Calculated properties

With Tersoff (force field), we obtain for 36H-SiC (space group P3m1) an average volume per atom of 10 Å3/atom. In experiments on it, the volume is 10.33 Å³/atom (diffraction).
Calculations on Ni₆BBi₂ (space group No. 225) (under uniaxial strain of -0.5% in the [110] direction) with PET-OMAD-S (machine-learned potential) yield an average volume per atom of 13 Å3/atom.
With r2SCAN meta-GGA, we obtain for CsZnCoH6 (space group P312) an average volume per atom of 12 Å3/atom.
With HSE06 hybrid DFT, we obtain for Ta₅C₃As₂ (space group No. 166) an average volume per atom of 13 Å3/atom.
Calculations on ordered V₃Te₀.₅Se₀.₅ (space group No. 143) (P = 6 GPa) with PET-OMAD-S (machine-learned potential) yield an average volume per atom of 13 Å3/atom.
Calculations on Nb₃GaN (space group No. 63) ((001)-plane biaxial strain: +0.8%) with HSE06 hybrid DFT yield an average volume per atom of 14 Å3/atom.
Calculations on RbAsH₆ (space group No. 47) (P = 2.5 GPa) with rVV10 yield an average volume per atom of 12 Å3/atom.
Calculations on MnFePt2Ni4 (space group Pmm2) with PET-OMat-S (machine-learned potential) yield an average volume per atom of 12 Å3/atom.
Calculations on ordered Si₀.₅Ge₀.₅ (space group No. 187) with HSE06 hybrid DFT yield an average volume per atom of 21 Å3/atom.
Calculations on Nb6Cr2Sn (space group Imm2) (+3% biaxial strain in the (001) plane) with PET-MAD-S 1.6 (machine-learned potential) yield an average volume per atom of 17 Å3/atom.
With DFT (PBEsol), we obtain for Ga₄Bi₃Sb (space group No. 107) an average volume per atom of 25 Å3/atom.
Calculations on AuPTe (space group Cm) (+2.4% uniaxial strain along [010]) with r2SCAN meta-GGA (remark: doubtful: it relaxed to a cell whose proportions differ from the given one's by over 8%) yield an average volume per atom of 25 Å3/atom.